Computed values

Crystal & Symmetry & System & observed & Functional & Result \\
\hline
Th2(CN2)N2 & C2/m & - & - & r2SCAN+rVV10 & enthalpy of formation -1.40 eV atom⁻¹ \\
Ca1 Te4 Y2 & C2/m, No. 12 & - & - & a learned potential, quasi-harmonic to first order, on a structure that the potential relaxed and DFT didn't & MLIP-predicted CLTE at T = 300 K, averaged over the three axes 12.5 ppm/°C; mean α$_L$ (ML potential, 300–1000 K) 12.8 ppm/°C; Grüneisen parameter γ at 300 K (MLIP) 0.95; (∂P/∂T)_V at 300 K from a machine-learned interatomic potential 1.12 MPa/K \\
FeV2O6 & Pnnm & - & - & DFT (r2SCAN) & average volume per atom 10.0 A^3/atom \\
As1 Co10 O16 & P2/m, No. 10 & - & - & r2SCAN+U & maximum local moment m$_{max}$ 2.50 Bohr magnetons; Fermi-level spin polarization magnitude 100 % \\
Ba1 Ru2 Sb2 & I4/mmm, No. 139 & spin-unpolarized & - & DFT (r2SCAN) & bulk modulus K 63 GPa \\
Ba2 O6 U1 V1 & Fm$\bar{3}$m, No. 225 & - & - & DFT (r2SCAN) & magnetization M 0.00 μB per atom \\
bismuth oxide (Bi$_2$O$_3$) & Iba2, No. 45 & compare: structure & - & PBE against the same structure & energy with respect to the lower-energy polymorph reported for the trial (PBE) 22 meV per atom \\
Ag1 Hg2 In1 Se4 & I$\bar{4}$2m, No. 121 & - & - & r2SCAN+rVV10 & crystallographic density D$_x$ 6.89 g/cc; decomposition energy ΔE$_d$ (compound minus competing phases) 13 meV per atom; cohesive energy of the solid 2.63 eV atom⁻¹ \\
Hg2 Ni1 O6 W1 & P1, No. 1 & - & - & DFT (r2SCAN) & magnetization M 0.00 μB per atom \\
Cu2 O5 P1 & C2/m, No. 12 & - & - & DFT (r2SCAN) & enthalpy of formation -1.40 eV atom⁻¹ \\
Lu2 Np1 Pt5 Sc2 & Cmcm, No. 63 & - & - & DFT (r2SCAN) & maximum local moment m$_{max}$ 3.58 Bohr magnetons; Fermi-level spin polarization magnitude 9 % \\
potassium triniobate (KNb$_3$O$_8$) & Pmmn, No. 59 & - & - & r2SCAN+rVV10 & crystallographic density D$_x$ 4.02 g/cc; cohesive energy of the solid 6.54 eV atom⁻¹ \\
KPd2H2 & P-3m1 & - & - & DFT (r2SCAN) & Fermi-level DOS projected onto H s states 0.049 per eV per atom of any kind \\
Cl6 Cr1 Mn2 & P4$_2$/mnm, No. 136 & - & - & r2SCAN+U & average volume per atom 23.1 A^3/atom \\
Ag3 As4 La3 & C2/m, No. 12 & - & - & DFT (r2SCAN) & computed electronic band gap 0.00 eV \\
Eu3Be3Si2As & P-6m2 & - & - & r2SCAN+rVV10 & magnetization M 2.44 μB per atom \\
Fe2SbO6 & P21 & - & - & DFT (r2SCAN) & magnetization M 0.00 μB per atom \\
Ge1 Li2 Ni3 O6 & P2/m, No. 10 & - & - & r2SCAN+U & crystallographic density D$_x$ 5.50 g/cc \\
Ge1 Pa2 U1 & P4/mmm, No. 123 & - & - & DFT (r2SCAN) & crystallographic density D$_x$ 14.73 g/cc; decomposition energy ΔE$_d$ (compound minus competing phases) 41 meV per atom; cohesive energy of the solid 5.81 eV atom⁻¹; D(E$_F$) 1.17 per eV per atom \\
Al1 Fe2 & P$\bar{3}$m1, No. 164 & - & - & DFT (r2SCAN) & enthalpy of formation -0.23 eV atom⁻¹ \\
Lu2 O5 Re1 & C2/m, No. 12 & - & - & DFT (r2SCAN) & maximum local moment m$_{max}$ 0.76 Bohr magnetons; magnetisation μ$_{0M}$ 0.00 T; min(E$_{non}$-FM) − E$_{FM}$ -117 meV per magnetic atom \\
K2BrCl & Cmc21 & - & - & HSEsol & computed minimum direct energy gap 5.76 eV; crystallographic density D$_x$ 2.44 g/cc; decomposition energy ΔE$_d$ (compound minus competing phases) 18 meV per atom \\
Cd1 K1 Tl1 & Pnma, No. 62 & - & - & DFT (r2SCAN) & magnetization M 0.00 μB per atom \\
Bi2 Br1 F6 Rb1 & C2/m, No. 12 & - & - & hybrid DFT (HSE06) & computed minimum direct energy gap 5.20 eV \\
Li2 O7 Pd1 Pt2 & C2/m, No. 12 & - & - & DFT (r2SCAN) & computed minimum direct energy gap 1.29 eV \\
Mg3(BO3)(OH)3 & P63/m & - & - & r2SCAN+rVV10 & enthalpy of formation -2.33 eV atom⁻¹ \\
ferric oxide (Fe$_2$O$_3$) & Pnma, No. 62 & - & Fe2O3 (R-3c): volume = 10.06 Å³/atom (diffraction) & r2SCAN+U+rVV10 & average volume per atom 11.0 A^3/atom \\
ordered Rb$_{0.5}$K$_{1.5}$S & P4mm, No. 99 & - & - & DFT (r2SCAN) & crystallographic density D$_x$ 2.25 g/cc; decomposition energy ΔE$_d$ (compound minus competing phases) 52 meV per atom \\
α-quartz germanium dioxide & P3$_1$21, No. 152 & - & density = 4.23 g/cm³ (trigonal, C8 type), cohesive energy = 4.9094 eV per atom (hexagonal, 0 K) & DFT (PBE) & crystallographic density D$_x$ 4.02 g/cc; decomposition energy ΔE$_d$ (compound minus competing phases) 6 meV per atom; cohesive energy of the solid 4.91 eV atom⁻¹ \\
Li3MgCuSn2 & R3m & - & - & DFT (r2SCAN) & enthalpy of formation -0.26 eV atom⁻¹ \\
E-phase TiNiSi & - & - & volume = 13.19 Å³/atom (diffraction) & DFT (PBE) & average volume per atom 13.2 A^3/atom \\
Mo3 S8 Tl1 V1 & P6$_3$/mmc, No. 194 & - & - & hybrid DFT (HSE06) & computed minimum direct energy gap 1.85 eV \\